Calculated properties

Formula; Symmetry; Case; Functional; Result; experimental value
NiAs-type BeTe; P63/mmc; -; RPBE; "DOS within ~0.2 eV of EF 0.155 states/eV per atom; mean Fermi velocity ⟨vF⟩ 5.903 10⁵ m/s"; -
epsilon-tantalum(III) nitride; #189; -; WC; DOS within ~0.2 eV of EF 0.093 states/eV per atom; -
Ba2LaTaO6; #25; -; DFT-PBEsol; V/N 18 Å³/atom; -
Li2NbSe2; #115; P-4m2 order with 67% unlike pairs; rev-vdW-DF2; DOS within ~0.4 eV of EF 0.916 states/eV per atom; -
CaHfPd4P4; #12; -; MACE-MPA-0 (machine-learned potential); ΔHf -0.7 eV/atom; -
ordered Sn0.1Si0.4Ge0.5; #119; -; DFT-PBE; ΔHf 0.1 eV/atom; -
ordered MoS0.75Se1.25; #6; +0.5% uniaxial strain along [100]; vdW-DF-C09; computed minimum direct band gap 1.216 eV; -
Cd2SnGeO6; #146; on the lattice of Zn2SnGeO6; PBEsol0; computed band gap Eg 4.1 eV; -
In3AlO6; R3; +1.2% biaxial strain in the (10-10) plane; DFT-PBE; "lattice parameter c 14.43 angstrom; ρ_calc 6.393 g cm⁻³; average nearest-neighbor distance ⟨dNN⟩ 2.023 angstrom; shortest O–neighbor distance in the first coordination shell 1.933 angstrom; longest O–X distance (X = first-shell neighbor) 2.346 angstrom; out-of-plane strain normal to (10-10) -0.954 %"; -
Hf3Nb2N5; #166; -; PET-OMAD-S (machine-learned potential); V/N 11 Å³/atom; -
InGa3N2As2; #6; at 12 GPa; DFT-PBE; computed band gap Eg 0.0 eV; -
γ-titanium monohydride; #131; -; optB86b-vdW; "DOS within ~0.2 eV of EF 0.607 states/eV per atom; mean Fermi velocity ⟨vF⟩ 2.408 10⁵ m/s"; -
CrB-type CuZr; -; -; EAM (force field); ΔE relative to Cm 0.00 meV atom⁻¹; -
Ni3Cd3S4; #6; -; PET-OMat-S (machine-learned potential); lowest zone-center optical phonon frequency (negative if imaginary) 30.88 cm^-1; -
calcium metastannate (CaSnO3); #160; -; PBE0@PBE; computed band gap Eg 4.3 eV; CaSnO3 (Pnma): band gap 4.4 eV (powder, diffuse reflectance)
Fe3CoB4; #44; +0.5% uniaxial strain along [100]; revPBE; magnetization M 0.6 μB per atom; -